Calculated properties

formula & symmetry & system & functional & remark & result & lab value \\
\hline
Pd5SnGe & P4/mmm & - & PBEsol & - & C33 254.1 GPa; C44 76.99 GPa; Poisson's ratio from the Hill-averaged bulk and shear moduli 0.329; longitudinal wave speed cL in a polycrystal 4.946 km s⁻¹; aggregate shear-wave velocity VS 2.499 km s⁻¹; θD from the mean sound velocity 332.5 K & - \\
post-perovskite calcium ruthenium trioxide & - & - & PET-OMAD-S (machine-learned potential) & - & B0 170 GPa & - \\
α-AuO2F6 & - & at 2 GPa & B3LYP & - & maximum atom-resolved spin moment 0.325 μB & - \\
PtTe2 & P-3m1 & - & vdW-DF-C09 & - & average DOS within approximately ±0.2 eV of the Fermi level 0.460 states/eV per atom & - \\
NaInS2 & I-42d & - & PBEsol & - & E_form -0.87 eV/atom & - \\
MgCdSeS & Cc & - & LC-ωPBE & - & computed band gap Eg 7.59 eV & - \\
PdPbS4 & C2/m & - & rVV10 & - & E_form -0.22 eV/atom & - \\
SrNa2SiS3Se & P1 & on the lattice of SrAg2SiS3Se & PET-MAD-S 1.6 (machine-learned potential) & - & lowest optical-branch frequency at the BZ center (negative for an imaginary mode) 14.02 cm⁻¹ & - \\
MnPbSeTe & Pmn21 & - & r2SCAN+rVV10 & not the ground state & mean atomic volume 29.8 Å^3/atom & - \\
cerium cobalt silicide (CeCoSi2) & Cmcm & - & rVV10 & - & magnetic moment per atom 0.09 Bohr magnetons per atom & - \\
wurtzite boron phosphide & P63mc & +1% biaxial strain in the (10-10) plane & LDA & - & computed minimum direct band gap 2.650 eV & BP (F-43m): smallest direct gap 4.25 eV (film, photo- and electroreflectance) \\
indium oxychloride (InOCl) & Pmmn & - & rev-vdW-DF2 & - & mean atomic volume 19.8 Å^3/atom & - \\
Li2InAlS4 & I-4 & - & MACE-MPA-0 (machine-learned potential) & - & B0 43 GPa & - \\
GaAl3N2P2 & Cmm2 & - & RPA@r2SCAN & - & E_form -0.76 eV/atom & - \\
cesium yttrium mercury bromide (CsYHgBr6) & P312 & at 1 GPa & GW (G₀W₀@r2SCAN) & - & computed band gap Eg 4.08 eV & - \\
Sn5Pb3O12 & P1 & - & HSE06 & - & computed band gap Eg 0.99 eV & - \\